DFT results

Measurements on TlSbS2 (P-1) find a band gap of 1.67 eV (direct). At the DFT (r2SCAN) level, thallium antimony sulfide in Cm, monoclinic shows a theoretical energy band gap of 0.5 eV.

According to hybrid DFT (HSE06), AsIrSe in Pmn21, orthorhombic has a theoretical energy band gap of 1.1 eV.

In experiments on PbI2 (hexagonal, P-3m1), the band gap is 2.32 eV (298 K). At the r2SCAN+rVV10 level, lead iodide in P42/nmc, tetragonal shows a theoretical energy band gap of 1.9 eV.

At the DFT (r2SCAN) level, MgMo2Pt in F-43m, cubic shows a theoretical energy band gap of 0.0 eV.

When PbS2Sn (Pnma) is measured, the optical gap is 1.05 eV. At the HSE06 with spin-orbit coupling level, PbS2Sn in Pmc21, orthorhombic shows a theoretical energy band gap of 0.0 eV.

At the hybrid DFT (HSE06) level, IMn2Sb in R-3m, rhombohedral shows a theoretical energy band gap of 0.9 eV.

Experimentally, TeO2 (P41212) has an optical gap of 3.69 eV (from a Tauc plot for an indirect gap, at room temperature, by diffuse reflectance, on a powder). At the hybrid DFT (HSE06) level, γ-tellurium dioxide shows a theoretical energy band gap of 4.2 eV.

According to an optimally tuned hybrid with spin-orbit coupling, B2F7Ga in P1, triclinic has a theoretical energy band gap of 9.4 eV.

According to r2SCAN+rVV10, MgTiNi2Bi2 in I-42d has a theoretical energy band gap of 0.4 eV.

At the DFT (r2SCAN) level, lithium uranate in C2/m, monoclinic shows a theoretical energy band gap of 2.1 eV.

At the hybrid DFT (HSE06) level, Li2MoO6Te in R3, rhombohedral shows a theoretical energy band gap of 3.6 eV.

According to hybrid DFT (HSE06), octalithium stannate in Cm, monoclinic has a theoretical energy band gap of 4.1 eV.

Experimentally, Hf0.5Ti0.5O2 (orthorhombic, Pbcn) has an optical gap of 3.42 eV (film, annealed, indirect allowed transition, XPS Hf:Ti 0.38:0.62, optical absorption). According to DFT (r2SCAN), ordered Hf0.5Ti0.5O2 in P2/c, monoclinic has a theoretical energy band gap of 3.4 eV.

According to DFT (r2SCAN), B3N3O4Si2 in P1, triclinic has a theoretical energy band gap of 4.6 eV.

According to DFT (r2SCAN), Bi4Pd3Rb in P-3m1, trigonal has a theoretical energy band gap of 0.0 eV.

According to evGW0, BeCN2Si2 in Cm, monoclinic has a theoretical energy band gap of 3.7 eV.